Calculated properties

r2SCAN+rVV10 run on Na2MnGe2Se6 (I4/mcm) finished: spin magnetic moment μS on the manganese atom = 4.29 μ_B
rev-vdW-DF2 run on A15 V3Si (#223) finished: elastic stiffness coefficient c33 = 237 GPa, elastic stiffness coefficient c44 = 66.8 GPa, elastic stiffness coefficient c66 = 66.8 GPa [experimental value: C44 = 81 GPa (300 K)]
r2SCAN+D4 run on tetragonal PbTiO3 (P4mm) finished: unit-cell parameter a = 3.854 angstrom, cell parameter along the c axis = 4.357 angstrom [experimental value: a = 3.897, c = 4.144 Å (tetragonal)]
revPBE run on tetragonal BiOI (remark: it relaxed far from the starting structure) finished: E_f = -0.9 eV/atom
PBE+D3 run on fluorite-type LaH2 finished: average volume per atom = 15 Å³/atom [experimental value: volume = 15.17 Å³/atom (diffraction)]
vdW-DF2 run on Na3As-type Na3Sb finished: E_f = -0.5 eV/atom [experimental value: formation enthalpy = -0.5687 eV/atom (298 K)]
B3LYP run on Mn7SiO12 (#142) finished: unit-cell parameter a = 9.519 angstrom, cell parameter along the c axis = 18.797 angstrom [experimental value: a = 9.367, c = 18.583 Å (diffraction)]
DFT (r2SCAN) run on HgSO4 (#31) finished: unit-cell parameter a = 6.627 angstrom, unit-cell parameter b = 4.797 angstrom, cell parameter along the c axis = 4.849 angstrom [experimental value: a = 6.581, b = 4.785, c = 4.821 Å (diffraction, on the paper's own axes)]
r2SCANh run on cubic GaMo4S8, using the r²SCAN-relaxed structure finished: theoretical band gap = 0.8 eV
vdW-DF2 run on Eu3In2P4 (#58) finished: magnetic moment = 2.3 μ_B/atom
RPBE run on monoclinic double perovskite Sr2YbNbO6 finished: magnetic moment = 0.1 μ_B/atom
OFR2 run on alpha-Zr (P63/mmc) finished: isotropic shear modulus = 40.8 GPa, effective isotropic Young modulus Y = 107 GPa, ν (polycrystalline) = 0.314, elastic stiffness coefficient c11 = 151 GPa, elastic stiffness coefficient c12 = 66.4 GPa, elastic stiffness coefficient c13 = 64.9 GPa [experimental value: shear modulus = 33 GPa (hexagonal), Young's modulus = 98 GPa (hcp), Poisson's ratio = 0.33 (hcp, polycrystal, 97.6% purity, textured), C11 = 143.5 GPa (single crystal, 300 K), C12 = 74 GPa (single crystal), C13 = 67 GPa (experimental value quoted from Landolt-Börnstein)]
optB88-vdW run on Cs2HgSn3Se8 (#19) finished: E_f = -0.6 eV/atom
r2SCANh run on spinel ZnFe2O4 (Fd-3m), on the r2SCAN+U structure finished: theoretical band gap = 2.3 eV [experimental value: band gap = 1.9 eV (approximate value)]
hybrid DFT (HSE06) run on cubic perovskite TlMnCl3 (remark: in its own antiferromagnetic order) finished: magnetic moment = 0.0 μ_B/atom
SCAN run on Er (#194) finished: unit-cell parameter a = 3.526 angstrom, cell parameter along the c axis = 5.545 angstrom [experimental value: a = 3.559, c = 5.585 Å (hcp, 297 K)]
PBE0 run on RbClO3 (#160) (remark: the highest of several in any direction) finished: LO phonon frequency at Γ = 1073 1/cm
revPBE+D3 run on MgGa2S4 (#15) finished: high-frequency dielectric constant = 5.80
r2SCAN0 run on Ni2SiO4 (Fd-3m) finished: theoretical band gap = 6.8 eV
hybrid DFT (HSE06) run on CsTa3O6(SeO3)2 (P-3m1) finished: theoretical direct band gap = 4.17 eV
vdW-DF-cx run on Pb2VO2(SeO3)2Cl (#4) finished: unit-cell parameter a = 8.293 angstrom, unit-cell parameter b = 5.294 angstrom, cell parameter along the c axis = 10.627 angstrom, lattice angle β = 111.36 degrees [experimental value: a = 8.333, b = 5.317, c = 10.71 Å (single crystal, 293 K, single-crystal X-ray diffraction, on the paper's own axes)]
vdW-DF-cx run on tetragonal TlInSe2 finished: compression modulus = 31 GPa
revPBE run on Tb3Fe5O12 garnet finished: average volume per atom = 12 Å³/atom [experimental value: volume = 12.02 Å³/atom (diffraction)]
revTPSS run on diamond cubic Si (Fd-3m) (remark: the same as without the splitting, since it has no polar mode) finished: NAC-corrected ω_max at Γ = 513 1/cm [experimental value: zone-centre LO phonon = 519 cm⁻¹ (diamond, 300 K)]